{"compound": "BiSbTe3", "space_group": "P21/m, #11", "method": "LDA", "atomic volume [A^3/atom]": 32.4}
{"compound": "IrCoSi2", "space_group": "P21", "method": "PBE", "atomic volume [A^3/atom]": 12.3}
{"compound": "Sn2Ge4SeSTe4", "space_group": "Pm", "method": "PBE", "atomic volume [A^3/atom]": 28.0}
{"compound": "La2BiAlO6", "space_group": "R-3", "method": "AM05", "atomic volume [A^3/atom]": 13.8}
{"compound": "Cu3Al", "space_group": "Pmmn", "method": "PET-OMat-S (machine-learned potential)", "atomic volume [A^3/atom]": 12.4}
{"compound": "B4Sb3P", "space_group": "P-43m", "method": "PBE", "atomic volume [A^3/atom]": 16.5}
{"compound": "diamond cubic Si", "space_group": "Fd-3m", "method": "BLYP", "atomic volume [A^3/atom]": 21.2, "lab value": "volume = 20.02 Å³/atom (298 K, diffraction)"}
{"compound": "CaSn2CuO4", "space_group": "P4mm", "method": "r²SCAN+D3(BJ)", "atomic volume [A^3/atom]": 14.5}